Mg3CdGe8 in R-3m by LDA -> mean atomic volume 20.7 Å³/atom
Pb2Sb2O4BrCl in Amm2 by MACE-MPA-0 (machine-learned potential) -> mean atomic volume 20.5 Å³/atom
KLaAg2I6 in R3 by r²SCAN -> mean atomic volume 39.8 Å³/atom
Zr4SiSn in I422 by PBEsol -> mean atomic volume 20.6 Å³/atom
Al3GaC2O2 in Fmm2 by PBEsol -> mean atomic volume 11.4 Å³/atom
LiCu2Ge in Fm-3m by PET-OMAD-S (machine-learned potential) -> mean atomic volume 12.2 Å³/atom [measured: volume = 12.78 Å³/atom (diffraction)]
NaCuMgSnSe4 in I-4 by HSE06 -> mean atomic volume 27.0 Å³/atom
LiTaRuSn in F-43m by PET-MAD-S 1.6+D3(BJ) (machine-learned potential) -> mean atomic volume 15.2 Å³/atom
HfNbSe2Te2 in P-3m1 by rVV10 -> mean atomic volume 26.8 Å³/atom
HfZr2S2Se4 in P3m1, -0.75% biaxial strain in the (0001) plane by rev-vdW-DF2 -> mean atomic volume 23.9 Å³/atom
BaZnSn in Cmcm by MACE-MPA-0 (machine-learned potential) -> mean atomic volume 32.2 Å³/atom [measured: BaZnSn (P63/mmc): volume = 31.37 Å³/atom (diffraction)]
Au2Al2SSe3 in C2 by PET-OMAD-S+D3(BJ) (machine-learned potential) -> mean atomic volume 21.1 Å³/atom